tantalum niobium nitride Ta2NbN3 (space group P3, #143), substitutional Sb on the Nb site (3-fold site), sublattice concentration 1/6 / r2SCAN / density of states within about 0.4 eV of the Fermi level: 0.120 states/eV per atom
ordered TlCl0.5Br0.5(11-20) surface (space group R-3m, #166), 9.1 Å slab / HSE06 / calculated smallest direct gap: 3.754 eV
cubic ReO3, neutral vacant O site, 32-atom simulation cell / LDA (remark: doubtful) / density of states within about 0.4 eV of the Fermi level: 0.321 states/eV per atom
epsilon-InSe (space group P-6m2, #187), two-dimensional (2D) nanosheet, 3 monolayers / HSE06 / calculated smallest direct gap: 1.535 eV; vs observed: InSe (P-6m2): optical gap 2.84 eV (film, 1 layer, 300 K, photoluminescence)
InSbSeTe2 (space group R3m) / PBE+D3(BJ) / calculated band gap: 0.00 eV
intermetallic AgHg3Li12 (space group Pm-3m, #221) / SevenNet-l3i5 (machine-learned potential) / formation energy: -0.25 eV per atom
ordered Ge0.125Si0.875 (space group P1, #1), substitutional Co on the Si site (site 3 of 7), sublattice concentration 1/28 / rVV10 / calculated widest gap near the Fermi level: 0.275 eV / calculated gap between filled and empty levels: 0.000 eV
beryllium zinc sulfide BeZnS2 (space group P3m1, #156), biaxially strained by -3% in the (0001) plane / PBE / lattice constant a: 3.531 Å / lattice constant c: 6.116 Å
zinc titanium molybdenum oxide ZnTiMoO6 (space group Cm, #8), (010)-oriented surface, 3.7 Å slab / LDA / ionization energy: 7.60 eV
cobalt telluride CoTe (space group P63/mmc, #194), (11-20)-oriented surface, 3.9 Å slab / PBEsol / density of states within about 0.4 eV of the Fermi level: 0.897 states/eV per atom
RuNbO4 (space group Cmmm) / MACE-MPA-0 (machine-learned potential) / shear modulus (Hill average): 58.82 GPa / Young's modulus (Hill average): 160.9 GPa
ordered GeS0.5Te0.5(010) surface (space group Cm, #8), 8.1 Å slab / revPBE (remark: doubtful: it includes the strain energy of another functional's geometry) / surface energy: 0.11 J/m²
wurtzite MgO(11-20) surface, 8.3 Å slab / revPBE+D3(BJ) / electron affinity: 2.25 eV; vs observed: MgO (Fm-3m): electron affinity 1 eV
ordered Sc0.75Al0.25N(010) surface (space group C2/m, #12), 4.6 Å slab / HSEsol / electron affinity: 2.77 eV
ordered Mg0.4Zn0.6O (space group Cm, #8), substitutional Al on the Zn site (site 3 of 3), sublattice concentration 1/9 / r2SCAN / substitution energy: -2.45 eV
CuTe2Cl (space group P21/c, #14), two-dimensional (2D) nanosheet, 2 monolayers / HSE06 / ionization energy: 5.82 eV